hybrid DFT (HSE06) gives La₂Cu₂O₅ (Pbam, no. 55) (remark: doubtful: it includes the strain energy of another functional's geometry) a ΔH_f of -2.12 eV atom⁻¹.
hybrid DFT (HSE06) gives BaSrTiMnSe₆ (P3m1, no. 156) (remark: doubtful: it includes the strain energy of another functional's geometry) a ΔH_f of -1.35 eV atom⁻¹.
PET-MAD-S 1.6 (machine-learned potential) gives BaIrIn₂ (R3m, no. 160) a ΔH_f of -0.41 eV atom⁻¹.
DFT-PBEsol predicts that HgZn4Se3STe (Pm) has a ΔH_f of -0.50 eV atom⁻¹.
DFT (r2SCAN) gives ordered Ba₃Mo₀.₅W₀.₅O₆ (R3̄, no. 148) a ΔH_f of -2.85 eV atom⁻¹.
DFT (r2SCAN) predicts that SrLa₅Au₆ (Cmmm, no. 65) has a ΔH_f of -0.84 eV atom⁻¹.
vdW-DF-C09 predicts that Sr₃Ca₃Sn₂Si (P6̄2c, no. 190) (remark: doubtful: it includes the strain energy of another functional's geometry) has a ΔH_f of -0.70 eV atom⁻¹.
hybrid DFT (HSE06) predicts that CrAlF₆ (R3̄, no. 148) has a ΔH_f of -3.39 eV atom⁻¹.
DFT-PBEsol gives Pd₅Au₂Cu (I4/mmm, no. 139) a ΔH_f of -0.07 eV atom⁻¹.
DFT-PBEsol gives Ru2CoNi (R-3m) a ΔH_f of 0.17 eV atom⁻¹.
MACE-MPA-0 (machine-learned potential) predicts that Mg2HfTiP3N (C2/m) has a ΔH_f of -0.74 eV atom⁻¹.
WC predicts that Zn3Ga2Sn3N8 (P-4) (remark: doubtful: it includes the strain energy of another functional's geometry) has a ΔH_f of -0.15 eV atom⁻¹.
DFT (r2SCAN) predicts that AuCu (Pm3̄m, no. 221) has a ΔH_f of -0.05 eV atom⁻¹. Experimentally, AuCu (P4/mmm) has a formation enthalpy of -18 kJ/mol (at 320 K, by liquid tin solution calorimetry).
r2SCAN+D3(BJ) predicts that Si2SSe3 (Cm) has a ΔH_f of -0.57 eV atom⁻¹.
DFT (r2SCAN) gives Mg₄Pd₅Cu (P4/mmm, no. 123) a ΔH_f of -0.62 eV atom⁻¹.
hybrid DFT (HSE06) predicts that Ag₅Sn (Cmmm, no. 65) (remark: doubtful: it includes the strain energy of another functional's geometry) has a ΔH_f of -0.01 eV atom⁻¹.
DFT (LDA) predicts that LiO (Pnma) (remark: doubtful: it includes the strain energy of another functional's geometry) has a ΔH_f of -1.64 eV atom⁻¹. Experimentally, Li2O2 (P63/mmc) has a formation enthalpy of -634.1 kJ/mol (298 K, Kubaschewski thermochemical tables).
optB88-vdW predicts that La2Pd2Si3Ge (Amm2) (remark: doubtful: it includes the strain energy of another functional's geometry) has a ΔH_f of -0.83 eV atom⁻¹.
PET-MAD-S 1.6 (machine-learned potential) gives pyrite-type palladium pernitride a ΔH_f of 0.38 eV atom⁻¹.
DFT (LDA) predicts that an atomically thin sheet of MnCoTe₂ (P4̄m2, no. 115) (1 monolayer) (remark: doubtful: it includes the strain energy of another functional's geometry) has a ΔH_f of 0.11 eV atom⁻¹.
DFT-PBEsol predicts that LaCoAl (P2₁/c, no. 14) has a ΔH_f of -0.38 eV atom⁻¹.
DFT (r2SCAN) predicts that Ca₃PtAl₃Sn₂ (P6̄2m, no. 189) has a ΔH_f of -0.74 eV atom⁻¹.
vdW-DF-C09 predicts that SrMg2Pt (Cmcm) (remark: doubtful: it includes the strain energy of another functional's geometry) has a ΔH_f of -0.62 eV atom⁻¹.
mBEEF predicts that ordered ZrTe₀.₅Se₀.₅ (Pmc2₁, no. 26) has a ΔH_f of -1.10 eV atom⁻¹.